DFT results

Compound; Space group; Case; Functional; Remark; Maximum zone-center phonon frequency (no LO-TO splitting) [1/cm]; experimental value
BaIrLa2; R3m, #160; -; HSE06; without LO-TO splitting; 137; -
2H beta-gallium(II) selenide; -; -1% (10-10) biaxial strain; rVV10; without LO-TO splitting; 291; unstrained GaSe (hexagonal layered (beta), P63/mmc): highest zone-centre phonon 306.4 cm⁻¹ (single crystal, Raman scattering)